Computed values

TiMo2(10-11) surface (space group #164), 8.9 Å film
functional: HSE06 hybrid DFT
density of electronic states g(E) within roughly 0.2 eV on either side of the Fermi level: 0.898 states/eV per atom

Co2PdNi4(11-20) surface (space group #166), 6.3 Å film
functional: DFT-LDA
density of electronic states g(E) within roughly 0.2 eV on either side of the Fermi level: 1.542 states/eV per atom
spin polarization near E_F: -77.68 %
maximum local spin moment: 1.930 μ_B

VMo2CrN4(11-20) surface (space group #187), 4.1 Å film
functional: DFT (PBEsol)
remark: doubtful
density of electronic states g(E) within roughly 0.2 eV on either side of the Fermi level: 0.623 states/eV per atom

V5Mo(110) surface (space group #12), 11.0 Å film
functional: DFT (PBEsol)
density of electronic states g(E) within roughly 0.2 eV on either side of the Fermi level: 1.524 states/eV per atom

Ti2MoAl3(100) surface (space group #65), 4.1 Å film
functional: r2SCAN meta-GGA
density of electronic states g(E) within roughly 0.2 eV on either side of the Fermi level: 0.898 states/eV per atom

BaIrPtGa2 (space group P4/nmm), (100) surface, 8.7 Å film
functional: optB88-vdW
density of electronic states g(E) within roughly 0.2 eV on either side of the Fermi level: 0.433 states/eV per atom

MgRh3In2 (space group #164)
functional: DFT (PBEsol)
density of electronic states g(E) within roughly 0.2 eV on either side of the Fermi level: 0.244 states/eV per atom
Voigt–Reuss–Hill shear modulus: 78.77 GPa
Young's modulus (Voigt–Reuss–Hill average): 203.5 GPa
C11: 278.7 GPa
C12: 110.6 GPa
C13: 96.81 GPa

MgTb (space group #221)
functional: PBEsol+SOC
density of electronic states g(E) within roughly 0.2 eV on either side of the Fermi level: 4.444 states/eV per atom
maximum local spin moment: 5.713 μ_B
highest atom-resolved orbital moment m_L in absolute value: 1.805 μ_B
measured: ordered moment = 7.34 μB (for Tb, 4.2 K, neutron diffraction)

Ti3Se4 (space group C2/m), (010) surface, 6.9 Å film
functional: HSE06 hybrid DFT
density of electronic states g(E) within roughly 0.2 eV on either side of the Fermi level: 0.345 states/eV per atom

MnAl (space group Pm-3m), (110) surface, 18.5 Å film
functional: optB86b-vdW
density of electronic states g(E) within roughly 0.2 eV on either side of the Fermi level: 1.038 states/eV per atom
spin polarization near E_F: -45.76 %
maximum local spin moment: 3.359 μ_B

Zr3Te, (110) thin film, about 10 Å thick
functional: r2SCAN meta-GGA
density of electronic states g(E) within roughly 0.2 eV on either side of the Fermi level: 1.002 states/eV per atom

MgIrZn2(100) surface (space group #139), 5.7 Å film
functional: DFT (PBEsol)
remark: doubtful
density of electronic states g(E) within roughly 0.2 eV on either side of the Fermi level: 0.457 states/eV per atom

RuIr2Cu2Al4(100) surface (space group #119), 6.1 Å film
functional: HSE12s
density of electronic states g(E) within roughly 0.2 eV on either side of the Fermi level: 0.304 states/eV per atom

CoPtNi2Al4(110) surface (space group #99), 8.1 Å film
functional: HSE06 hybrid DFT
density of electronic states g(E) within roughly 0.2 eV on either side of the Fermi level: 0.287 states/eV per atom
spin polarization near E_F: 12.23 %
maximum local spin moment: 1.617 μ_B

WPtCu (space group #129)
functional: r2SCAN+rVV10
density of electronic states g(E) within roughly 0.2 eV on either side of the Fermi level: 0.405 states/eV per atom

Y5Cu4Al(110) surface (space group #123), 4.9 Å film
functional: DFT (PBEsol)
density of electronic states g(E) within roughly 0.2 eV on either side of the Fermi level: 1.230 states/eV per atom

Ni2AgSn4 (space group R-3m), (10-11) surface, 10.9 Å film
functional: DFT (PBEsol)
density of electronic states g(E) within roughly 0.2 eV on either side of the Fermi level: 0.405 states/eV per atom

Sc2Ni6Si (space group C2/m), (100) surface, 8.3 Å film
functional: BEEF-vdW
density of electronic states g(E) within roughly 0.2 eV on either side of the Fermi level: 0.685 states/eV per atom

FePtNi, (100) film, about 8 Å thick (on the ordered crystal's own axes), with Mn for the outermost Fe
functional: HSE06 hybrid DFT
density of electronic states g(E) within roughly 0.2 eV on either side of the Fermi level: 0.248 states/eV per atom
spin polarization near E_F: -4.82 %
maximum local spin moment: 4.252 μ_B

CoPtNi3 (space group R3m), (11-20) surface, 6.4 Å film
functional: HSE06 hybrid DFT
density of electronic states g(E) within roughly 0.2 eV on either side of the Fermi level: 0.213 states/eV per atom
spin polarization near E_F: 21.44 %
maximum local spin moment: 2.221 μ_B

ScTa2Ru (space group Immm), (100) surface, 9.5 Å film
functional: DFT (PBEsol)
density of electronic states g(E) within roughly 0.2 eV on either side of the Fermi level: 1.037 states/eV per atom

V4W3Cr(110) surface (space group #123), 8.5 Å film
functional: WC
density of electronic states g(E) within roughly 0.2 eV on either side of the Fermi level: 1.013 states/eV per atom

Nb2WCrC2 (space group #99)
functional: BLYP
density of electronic states g(E) within roughly 0.2 eV on either side of the Fermi level: 0.552 states/eV per atom

Ru2RhNi2Al5 (space group P4mm), (110) surface, 6.3 Å film
functional: HSE06 hybrid DFT
density of electronic states g(E) within roughly 0.2 eV on either side of the Fermi level: 0.241 states/eV per atom

RuS (space group #129)
functional: HSE06+D3(BJ)
density of electronic states g(E) within roughly 0.2 eV on either side of the Fermi level: 0.208 states/eV per atom
average v_F: 6.124 10⁵ m/s

LaZnGa3(001) surface (space group #11), 22.8 Å film
functional: HISS
density of electronic states g(E) within roughly 0.2 eV on either side of the Fermi level: 0.254 states/eV per atom

Sc2HfIr2 (space group #164)
functional: optB88-vdW
density of electronic states g(E) within roughly 0.2 eV on either side of the Fermi level: 0.585 states/eV per atom

SrCaAuAg, (110) thin film, about 8 Å thick, with Zn for the outermost Ag
functional: MS-PBEl
density of electronic states g(E) within roughly 0.2 eV on either side of the Fermi level: 0.833 states/eV per atom

Ca2Pd2Au3 (space group C2/m)
functional: HSE06 hybrid DFT
density of electronic states g(E) within roughly 0.2 eV on either side of the Fermi level: 0.268 states/eV per atom

TaGe(001) surface (space group #198), 12.7 Å film
functional: r2SCAN meta-GGA
density of electronic states g(E) within roughly 0.2 eV on either side of the Fermi level: 0.385 states/eV per atom

Au2GaSb(110) surface (space group #122), 6.4 Å film
functional: rMS-RPBEl
density of electronic states g(E) within roughly 0.2 eV on either side of the Fermi level: 0.355 states/eV per atom

Nb(111) surface (space group #227), 11.0 Å film
functional: HSE06 hybrid DFT
density of electronic states g(E) within roughly 0.2 eV on either side of the Fermi level: 0.553 states/eV per atom